* Y3In2N5 (R-3m), Pb substituting for In, 1 in 6: LDA total spin magnetic moment of the cell 0.951 μ_B, highest spin magnetic moment among all atomic sites 0.227 μ_B
* TiAs2 (Pnnm): r²SCAN calculated band gap 0.00 eV
* AlB2-type CaGa2 (P6/mmm): GGA-PBE lattice constant a 4.340 Å, c-axis lattice parameter 4.312 Å, mass per unit volume 4.239 g/cm³, average nearest-neighbor distance ⟨dNN⟩ 2.772 Å, shortest interatomic distance 2.505 Å; vs expt.: a = 4.323, c = 4.323 Å (AlB2 type)
* WMoSTe3 (P3m1), Bi substituting for Mo, 1 in 4: vdW-DF-cx (remark: doubtful: it includes the strain energy of another functional's geometry) substitutional energy 3.19 eV
* MgZnGe2O6 (C2/c): LDA CBM effective mass 0.31 mₑ
* Hg2ZnS2Se (P3m1), (11-20) surface, 4.2 Å film: HSE06+D4 calculated direct band gap 2.413 eV
* β-Cu2HgI4 (1 0 1) surface (I-42m), 5.4 Å film: LDA E_vac − E_VBM 5.35 eV
* Ga3AlN3P (P3m1): GGA-PBEsol lattice constant a 3.316 Å, c-axis lattice parameter 11.09 Å
* Lu4O3S3 (Pm): GGA-PBEsol mass per unit volume 8.059 g/cm³, average nearest-neighbor distance ⟨dNN⟩ 2.322 Å, lattice constant a 6.274 Å, b-axis lattice constant 3.676 Å, c-axis lattice parameter 7.570 Å, β (conventional cell) 95.00 degrees
* GaS (P-6m2), sheet, 4 layers: PBE+D3(BJ) cleaving energy 0.29 J m-2
* WSnTe4 (Imma), (110) surface, 8.4 Å film: r²SCAN work function Φ 5.09 eV
* Y2InN3 (I4/mmm), neutral N vacancy (next to 4 In and 2 Y), 30-atom cell, from the pure elements: LDA (remark: doubtful: it includes the strain energy of another functional's geometry) formation energy 1.90 eV
* TaW3Si8 (0 1 0) surface (Cmmm), 11.8 Å film: GGA-PBEsol calculated band gap 0.00 eV
* BaAg2SnS4 (0 1 0) surface (I222), 3.6 Å film: r2SCAN+rVV10 E_vac − E_VBM 6.04 eV
* NbTiO4 (Cmmm), (010) surface, 6.8 Å film: GGA-PBE specific surface energy 0.47 J m-2
* CsGaTe2 (C2/c), neutral Li interstitial, 32-atom cell, from the pure elements: GGA-PBEsol formation energy 0.06 eV
* β-TiCl3: GGA-PBE (remark: doubtful: the k-mesh, or the interpolation on it, may be too coarse) spin polarization around the Fermi energy 35.26 %, highest spin magnetic moment among all atomic sites 0.115 μ_B
* AlIn3GaP5 (Pm): HSE03 calculated band gap 1.40 eV
* LiAlO2 (P41212), (001) surface, 9.4 Å film: r²SCAN E_vac − E_VBM 6.62 eV
* K2PdBr4 (P4/mmm): PET-MAD-S 1.6 (machine-learned potential) volume 33.9 Å^3/atom; vs expt.: volume = 33.79 Å³/atom (diffraction)
* Co2Ge (Pnma), (010) surface, 3.8 Å film: GGA-PBEsol specific surface energy 1.84 J m-2
* NaCl-type CsI, Br substituting for I, 1 in 16: GGA-PBEsol lattice constant a 7.621 Å, ⟨d⟩ from the doped site to its 6 NNs 3.705 Å, volume change per atom -0.980 %
* AlVSe2Te2 (Pm), 2D sheet, 2 layers: vdW-DF-C09 (remark: doubtful) spin polarization around the Fermi energy 48.88 %
* rock-salt SnSe (0 0 1) surface, 6.0 Å film: LDA (remark: doubtful: it includes the strain energy of another functional's geometry) specific surface energy 0.22 J m-2